When ferroelectric NaNO$_2$ is calculated with PBEsol+D3, the ΔH$_f$ is -1.13 eV/atom. In experiments on it, the formation enthalpy is -85.9 kcal/mol (298 K).
When TiSrO$_3$ (Imma) is calculated with rSCAN (remark: doubtful), the harmonic average of the effective mass of holes over crystal directions is 1.272 m0.
When wurtzite LiBr (uniaxial strain ε = -4.5% along [1-100]) is calculated with LDA, the one-third of the trace of the high-frequency dielectric tensor is 2.885 and the static refractive index n(0) averaged over directions is 1.698. Experiment gives unstrained LiBr (Fm-3m) an electronic permittivity of 3.17. Experiment gives unstrained LiBr (cubic, Fm-3m) a refractive index of 1.784 (at 589 nm).
We ran r2SCAN on AlB2-type ScB2 (P6/mmm) and found that its average DOS within approximately ±0.2 eV of the Fermi level is 0.281 states/eV per atom and its mean magnitude of the group velocity on the Fermi surface is 6.315 10⁵ m/s.
We ran PBE on Mo$_2$WTa (Fm-3m) and found that its frequency of the lowest Γ-point optical mode (negative values denote imaginary frequencies) is 159.7 cm-1.
When AuNaCs$_2$Cl$_6$ (I4/mmm) ((110) biaxial strain, ε = -1.2%) is calculated with MACE-MPA-0+D3(BJ) (machine-learned potential), the E(ε) − E(0) is 1.189 meV/atom and the mean in-plane stress (negative in compression) is -0.541 GPa.
We ran GW (G0W0@PBE) on MgCl$_2$ (Pnnm) and found that its calculated energy band gap is 7.43 eV. Experiment gives MgCl2 (R-3m) a band gap of 7.5 eV (estimated from Cl K X-ray emission and absorption spectra).
When TiGeO$_4$ (Cmmm) is calculated with HSE06, the calculated energy band gap is 2.91 eV.
We ran PET-MAD-S 1.6 (machine-learned potential) on Na9Sn4 (Cmcm) (+1% biaxial strain in the (001) plane) and found that its E(ε) − E(0) is 0.952 meV/atom and its mean in-plane stress (negative in compression) is 0.534 GPa.
We ran SevenNet-l3i5+D3(BJ) (machine-learned potential) on ScInN2 (C2/m) and found that its frequency of the lowest Γ-point optical mode (negative values denote imaginary frequencies) is 109.1 cm-1.
We ran PET-OMat-S (machine-learned potential) on GeSi2O6 (C2) (+2% uniaxial strain along [100]) and found that its E(ε) − E(0) is 1.162 meV/atom and its stress along the uniaxial loading direction (positive for tension) is 1.370 GPa.
We ran LDA on ordered Cd$_{0.5}$Hg$_{0.5}$Te (P4/mmm) (uniaxial strain ε = +0.75% along [001]) and found that its average DOS within approximately ±0.2 eV of the Fermi level is 0.475 states/eV per atom, its E(ε) − E(0) is 0.491 meV/atom and its stress along the uniaxial loading direction (positive for tension) is 0.762 GPa.
We ran PBEsol on Hf$_2$PbCaO$_6$ (Amm2) and found that its average electron effective mass is 0.75 m0.
We ran revTPSS on Ir$_3$LaSi$_2$ (P6/mmm) and found that its ΔH$_f$ is -0.96 eV/atom.
When TiSnBa$_2$O$_6$ (P4/mmm) (under +3% shear between [100] and [001]) is calculated with rigid-ion Morse (force field), the E(ε) − E(0) is 4.209 meV/atom and the tangential stress is 3.351 GPa.
When La2Al3In (Pmm2) (+1% biaxial strain in the (001) plane) is calculated with PBEsol, the lattice parameter a is 3.862 angstrom, the unit cell dimension b is 4.739 angstrom, the c is 8.105 angstrom, the crystallographic density D$_x$ is 5.302 g/cm^3, the average distance from each atom to its closest neighbor is 2.878 angstrom and the shortest In–neighbor distance in the first coordination shell is 2.752 angstrom.
We ran r2SCAN on TaLaO$_4$ (P2/c) (uniaxial strain ε = +0.5% along [001]) and found that its lattice parameter a is 5.313 angstrom, its unit cell dimension b is 5.711 angstrom, its c is 5.507 angstrom, its crystallographic density D$_x$ is 7.682 g/cm^3, its average distance from each atom to its closest neighbor is 2.004 angstrom and its shortest Ta–neighbor distance in the first coordination shell is 1.867 angstrom.
When ordered Mg$_{0.2}$Zn$_{0.8}$O (P3m1) ((0001) biaxial strain, ε = -0.5%) is calculated with PBEsol, the atomic volume is 11.8 Å³/atom.
We ran r2SCAN on CoW$_2$Si (F-43m) and found that its magnetic moment per atom is 0.24 μB per atom.
When Ga$_5$InP$_6$ (Cm) (under +3.6% shear between [100] and [001]) is calculated with MACE-MPA-0+D3(BJ) (machine-learned potential), the E(ε) − E(0) is 2.971 meV/atom and the tangential stress is 1.239 GPa.
We ran optB88-vdW on Nb$_2$BiTaLi$_4$O$_{12}$ (R3) (uniaxial strain ε = -1.5% along [0001]) (remark: doubtful) and found that its harmonic average of the effective mass of holes over crystal directions is 3.160 m0.
We ran PET-MAD-S 1.6 (machine-learned potential) on AlHf$_4$N$_3$ (P6$_3$/mmc) and found that its frequency of the lowest Γ-point optical mode (negative values denote imaginary frequencies) is 39.59 cm-1.
We ran MACE-MPA-0 (machine-learned potential) on CaSrSTe (R3m) and found that its frequency of the lowest Γ-point optical mode (negative values denote imaginary frequencies) is 93.94 cm-1.
We ran LDA on SnAl$_2$PbO$_6$ (P4/mmm) (lattice parameters set to PbTi$_2$SnO$_6$ values) and found that its average DOS within approximately ±0.2 eV of the Fermi level is 0.352 states/eV per atom.
We ran PBE+D3(BJ) on Mo$_2$W$_2$SSe$_7$ (P3m1) and found that its harmonic average of the effective mass of holes over crystal directions is 0.986 m0.
When B1 ScAs is calculated with PET-OMat-S (machine-learned potential), the atomic volume is 20.7 Å³/atom. In experiments on it, the volume is 20.39 Å³/atom (diffraction).
When Cu$_2$NI (P-4m2) is calculated with PBE, the ΔH$_f$ is 0.49 eV/atom.
When CaZn2Cu3 (Cmmm) (+3% uniaxial strain along [100], other dimensions held) is calculated with PBEsol (remark: doubtful: the k-mesh, or the interpolation on it, may be too coarse), the average DOS within approximately ±0.2 eV of the Fermi level is 0.445 states/eV per atom.
When Al$_4$BaSi$_3$ (P4/mmm) is calculated with PBE, the crystallographic density D$_x$ is 3.160 g/cm^3, the average distance from each atom to its closest neighbor is 2.687 angstrom, the lattice parameter a is 4.342 angstrom, the c is 9.184 angstrom and the average Al-site bond length (11 nearest neighbors) is 3.005 angstrom.
When GaAlNP (R3m) (at 5 GPa) is calculated with PET-OMat-S (machine-learned potential), the atomic volume is 14.8 Å³/atom.
We ran PBEsol on Heusler SnCo$_2$Ti (Fm-3m) (remark: doubtful) and found that its average DOS within approximately ±0.2 eV of the Fermi level is 0.411 states/eV per atom and its spin polarization ratio near the Fermi energy is 36.57 %.
When hcp Cd (at 2 gigapascals) is calculated with PET-MAD-S 1.6 (machine-learned potential), the atomic volume is 21.0 Å³/atom. In the lab, Cd (P63/mmc) at ambient pressure shows a volume of 21.59 Å³/atom (diffraction).